DFT results

La1 Pt2 Sc1 Zn1 in I-4m2, in the SrScPt2Zn lattice by DFT-r2SCAN => ρλ along the c-axis 17.44 10⁻¹⁶ Ω m²
Ga1 Li2 S4 Tl1 in I-4, in the Li2TlGaSe4 lattice by GW (G0W0 from PBEsol) => calculated minimum direct energy gap 2.597 eV
Cd1 Mg1 O5 Zn3 in Imm2 by DFT-r2SCAN => atomic volume 12.6 Å^3/atom
CdBe7S5Se3 in P3m1, +1.5% biaxial strain in the (0001) plane by DFT-PBEsol => atomic volume 16.7 Å^3/atom
Ag2 Ba2 Co1 O2 Se2 in I4/mmm by mBEEF => DOS within ~0.2 eV of EF 0.233 states/eV per atom, electron spin polarization in an energy window around EF -78.59 %, maximum site-projected spin moment 2.434 Bohr magnetons; vs measured: ordered moment = 3.97 μB (for Co, 5 K, powder neutron diffraction)
quartz-type aluminum arsenate, +0.75% equibiaxial strain in (0001) by DFT-PBEsol => lowest zone-center optical phonon frequency (negative if imaginary) 45.79 cm-1
Ag1 As1 Cs1 K1 in Ama2 by SevenNet-0 (machine-learned potential) => K0 14 GPa
Ca2GaAl in R3m, on the lattice of Ba2GaAl by HISS => DOS within ~0.2 eV of EF 0.274 states/eV per atom, average Fermi velocity 4.216 10⁵ m/s
Au1 Ni2 Zn1 in Cmmm by DFT-r2SCAN (remark: doubtful: the average over energy may be far from the value at the Fermi level itself, and can even change the other way) => DOS within ~0.2 eV of EF 0.626 states/eV per atom
SiO2 in C2221, at 6 GPa by DFT-r2SCAN (remark: doubtful: two programs disagree under PBEsol) => mean linear expansion coefficient α at room temperature 8.060 ppm/°C, mean Gruneisen parameter ⟨γ⟩ (300 K) 0.633; vs measured: SiO2 (amorphous, fused silica) at ambient pressure: linear thermal expansion coefficient = 0.54 10⁻⁶/K (fiber); SiO2 (α-quartz, P3121) at ambient pressure: Grüneisen parameter = 0.69 (single crystal, 298 K)
Cs2 O8 S2 Sr1 in R-3m by MACE-MPA-0 (machine-learned potential) => atomic volume 17.3 Å^3/atom
Al7As5Sb2 in R3m, at 3 GPa by HISS => calculated minimum direct energy gap 1.863 eV